DFT results

SrZrO<sub>3</sub> (strontium zirconium oxide) [C2/m], neutral V<sub>Sr</sub> center, 40-atom cell by PBEsol → mean outward shift of the defect site's first shell of neighbours 0.206 Å, largest shift of a host atom 0.604 Å
DyVO4 [I41/amd] by PBEsol → lattice constant a 7.121 Å, lattice constant c 6.229 Å, density 5.835 g/cm³, mean distance to the nearest neighbour 1.806 Å, mean distance from Dy to its 8 nearest neighbours 2.354 Å [measured: a = 7.12, c = 6.29 Å (powder XRD)]
CuNiIrS<sub>4</sub> (copper nickel iridium sulfide) [Imma], neutral Cu<sub>i</sub> center, 28-atom cell by AM05 → density of states within about 0.4 eV of the Fermi level 0.486 states/eV per atom
ordered Sr<sub>3</sub>Al<sub>0.5</sub>Ga<sub>1.5</sub>As<sub>4</sub> [P1] by PBEsol → volume 26.4 Å³ per atom
HfTaSi (hafnium tantalum silicide) [P4/nmm], (100) slab, 9.5 Å film by r2SCAN+SOC → density of states within about 0.2 eV of the Fermi level 0.796 states/eV per atom
Hf<sub>2</sub>PtS<sub>6</sub> (hafnium platinum sulfide) [P-3m1], neutral V<sub>Pt</sub> center, 36-atom cell by HSE06+D3(BJ) → calculated widest gap near the Fermi level 1.164 eV, calculated gap between filled and empty levels 1.164 eV
Ni2Cu7 [P-62m], neutral Cu-on-Ni antisite, 27-atom cell, Ni-rich by MS-PBEl (remark: doubtful: it includes the strain energy of another functional's geometry) → defect formation energy -0.30 eV
spinel Mg<sub>2</sub>VO<sub>4</sub> by r²SCAN → density of states within about 0.4 eV of the Fermi level 0.365 states/eV per atom, spin polarisation near the Fermi level 100 %, largest spin moment on one atom 1.017 μB
AuCu<sub>2</sub>GaTe<sub>4</sub> (gold copper gallium telluride) [I-42m], Cd<sub>Ga</sub> center, 1 in 4 by PBEsol → density of states within about 0.4 eV of the Fermi level 0.537 states/eV per atom
orthorhombic GeS [Pnma], sheet, 4 layers by PBE0@PBE → calculated smallest direct gap 2.475 eV [measured: bulk GeS (Pnma): smallest direct gap = 1.59 eV (single crystal, 295 K, photoreflectance)]
B<sub>4</sub>PAsSb<sub>2</sub> [R3m], (11-20) slab, 7.0 Å film by vdW-DF2 (remark: doubtful: it includes the strain energy of another functional's geometry) → surface energy 0.85 J/m²
hexagonal ZnTe [P6<sub>3</sub>mc], Ag<sub>Zn</sub> center, 1 in 18 by r²SCAN → lattice constant a 4.316 Å, lattice constant c 7.117 Å, mean distance from the doped site to its 4 nearest neighbours 2.738 Å, change in volume per atom 0.393 %
GaAl5N5P [R3], B substituting for Al (site 1 of 3), 1 in 10 by LDA (remark: doubtful: it includes the strain energy of another functional's geometry) → substitution energy 1.64 eV
InAl<sub>2</sub>As<sub>2</sub>Sb [I-4m2], Si<sub>As</sub> center, 1 in 10 by SevenNet-0 (machine-learned potential) → substitution energy 1.08 eV
intermetallic TaWIr<sub>6</sub> [P4/mmm], neutral V<sub>Ir</sub> center (site 2 of 2), 32-atom cell, from the pure elements by r²SCAN → defect formation energy 2.81 eV
La<sub>2</sub>AgSi<sub>3</sub> (lanthanum silver silicide) [P-6m2], (11-20) slab, 6.3 Å film by r²SCAN → work function 3.75 eV
MgScCuZn [F-43m], neutral Zn-on-Cu antisite, 32-atom cell by SOGGA → density of states within about 0.4 eV of the Fermi level 0.480 states/eV per atom
Al2O3 [Pbcn], Ge substituting for Al, 1 in 16 by r2SCAN+D3(BJ) (remark: doubtful: the cell isn't fully relaxed) → calculated widest gap near the Fermi level 3.355 eV, calculated gap between filled and empty levels 0.810 eV [measured: undoped Al2O3 (R-3c): band gap = 9.0 eV]
Rh2CuAl [Fm-3m], (110) surface, 10.4 Å film by r²SCAN → surface energy 2.09 J/m²
intermetallic V<sub>7</sub>Pd [Im-3m] by mBEEF (remark: doubtful: the average over energy may be far from the value at the Fermi level itself, and can even change the other way) → density of states within about 0.4 eV of the Fermi level 1.245 states/eV per atom
Cu2ZnAl2 [Pmmn], (100) surface, 4.1 Å film by HSE06 → work function 4.38 eV
ScCoC2, (100) film, about 12 Å thick, with Ni for the outermost Co by r²SCAN → work function 3.72 eV
GaAl2BP4 [P3m1], (11-20) surface, 5.5 Å film by HSE03 → calculated band gap 0.78 eV
TaMoIr2 [P4/mmm], neutral Ir vacancy, 32-atom cell, from the pure elements by LDA (remark: doubtful: it includes the strain energy of another functional's geometry) → defect formation energy 3.99 eV